Computed values

We ran SevenNet-l3i5 (machine-learned potential) on Pb$_2$ZrO$_4$ [No. 139] (remark: without LO-TO splitting) and found that its top zone-centre optical mode is 508 cm⁻¹.
When Ti$_2$NbNi$_3$ [No. 38] is calculated with PET-OMat-S (machine-learned potential) (remark: without LO-TO splitting), the top zone-centre optical mode is 294 cm⁻¹.
When TlTe$_2$ [No. 12] is calculated with PET-OMAD-S (machine-learned potential) (remark: without LO-TO splitting), the top zone-centre optical mode is 154 cm⁻¹.
When ordered PtIn$_{0.2}$Al$_{0.8}$ [No. 123] is calculated with HSE06 (remark: without LO-TO splitting), the top zone-centre optical mode is 365 cm⁻¹.
We ran PET-OMat-S (machine-learned potential) on Y$_4$AlS$_3$ [No. 139] (remark: without LO-TO splitting) and found that its top zone-centre optical mode is 327 cm⁻¹.
We ran rVV10 on CAl$_4$F$_6$O [No. 160] (remark: without LO-TO splitting) and found that its top zone-centre optical mode is 1994 cm⁻¹.
We ran r2SCAN+D3(BJ) on CaCdC$_2$O$_6$ [No. 148] (remark: without LO-TO splitting) and found that its top zone-centre optical mode is 1428 cm⁻¹.
We ran PBEsol on FeCuO$_3$ [No. 148] (remark: without LO-TO splitting) and found that its top zone-centre optical mode is 610 cm⁻¹.
When Sr6TaO8 [Fm-3m] is calculated with SevenNet-l3i5 (machine-learned potential) (remark: without LO-TO splitting), the top zone-centre optical mode is 521 cm⁻¹.
We ran MACE-MPA-0 (machine-learned potential) on TaCoRu [P63/mmc] (remark: without LO-TO splitting) and found that its top zone-centre optical mode is 231 cm⁻¹.
We ran r2SCAN+D3(BJ) on cyclohexasulfur (S) (under an applied pressure of 0.5 GPa) (remark: without LO-TO splitting) and found that its top zone-centre optical mode is 475 cm⁻¹. Experimentally, S (R-3) at ambient pressure has a highest zone-centre phonon of 471 cm⁻¹ (183 K, Raman).
When Au$_{12}$Zn$_3$Sn [No. 123] is calculated with PET-OMAD-S (machine-learned potential) (remark: without LO-TO splitting), the top zone-centre optical mode is 151 cm⁻¹.
We ran SOGGA on ordered InP$_{0.25}$Sb$_{0.75}$ [No. 121] (remark: without LO-TO splitting) and found that its top zone-centre optical mode is 298 cm⁻¹.
When C$_6$H$_6$N$_2$O$_2$Te [No. 2] is calculated with r2SCAN+D3(BJ) (remark: without LO-TO splitting), the top zone-centre optical mode is 3473 cm⁻¹.
We ran MACE-MPA-0 (machine-learned potential) on AgCu7 [Fm-3m] (remark: without LO-TO splitting) and found that its top zone-centre optical mode is 244 cm⁻¹.
We ran MACE-MPA-0 (machine-learned potential) on Ni$_{12}$AlSi$_3$ [No. 123] (remark: without LO-TO splitting) and found that its top zone-centre optical mode is 310 cm⁻¹.
When CsCuSe [No. 63] is calculated with r²SCAN (remark: without LO-TO splitting), the top zone-centre optical mode is 331 cm⁻¹.
We ran GFN1-xTB (tight binding) on ordered Si$_{0.5}$Sn$_{0.5}$ [No. 216] (-0.75% (111) biaxial strain) (remark: without LO-TO splitting) and found that its top zone-centre optical mode is 364 cm⁻¹.
When K5CuO2Te [P4/mmm] is calculated with MACE-MPA-0 (machine-learned potential) (remark: without LO-TO splitting), the top zone-centre optical mode is 627 cm⁻¹.
We ran PET-OMAD-S (machine-learned potential) on NbZrAl$_4$ [No. 216] (remark: without LO-TO splitting) and found that its top zone-centre optical mode is 516 cm⁻¹.
We ran PBEsol on Co$_2$PtAl$_3$ [No. 65] (remark: without LO-TO splitting) and found that its top zone-centre optical mode is 386 cm⁻¹.
When CuNi$_2$Se$_4$ [No. 12] is calculated with MACE-MPA-0 (machine-learned potential) (remark: without LO-TO splitting), the top zone-centre optical mode is 189 cm⁻¹.
When Ti$_3$TaCo$_4$ [No. 166] is calculated with PET-OMat-S (machine-learned potential) (remark: without LO-TO splitting), the top zone-centre optical mode is 282 cm⁻¹.
When Sn$_3$Ge$_3$STe$_5$ [No. 8] is calculated with PET-OMAD-S (machine-learned potential) (remark: without LO-TO splitting), the top zone-centre optical mode is 191 cm⁻¹.
We ran PET-OMat-S (machine-learned potential) on Li$_3$BiSe$_4$ [No. 121] (remark: without LO-TO splitting) and found that its top zone-centre optical mode is 336 cm⁻¹.
When Sc$_5$PSe$_4$ [No. 87] is calculated with SevenNet-l3i5 (machine-learned potential) (remark: without LO-TO splitting), the top zone-centre optical mode is 350 cm⁻¹.
We ran SevenNet-l3i5 (machine-learned potential) on Co$_2$AgCu$_3$Al$_2$ [No. 160] (remark: without LO-TO splitting) and found that its top zone-centre optical mode is 308 cm⁻¹.
When Y2TeS [R-3m] is calculated with PET-MAD-S 1.6 (machine-learned potential) (remark: without LO-TO splitting), the top zone-centre optical mode is 297 cm⁻¹.
We ran MACE-MPA-0 (machine-learned potential) on Mn$_2$NiMoO$_6$ [No. 146] (remark: without LO-TO splitting) and found that its top zone-centre optical mode is 589 cm⁻¹.
When BaPb$_2$Ag$_3$O$_6$ [No. 12] is calculated with MACE-MPA-0 (machine-learned potential) (remark: without LO-TO splitting), the top zone-centre optical mode is 443 cm⁻¹.
When Pb$_3$Hg$_2$S$_5$ [No. 139] is calculated with MACE-MPA-0 (machine-learned potential) (remark: without LO-TO splitting), the top zone-centre optical mode is 271 cm⁻¹.
When NaIn$_4$I$_5$ [No. 166] is calculated with PET-OMat-S (machine-learned potential) (remark: without LO-TO splitting), the top zone-centre optical mode is 132 cm⁻¹.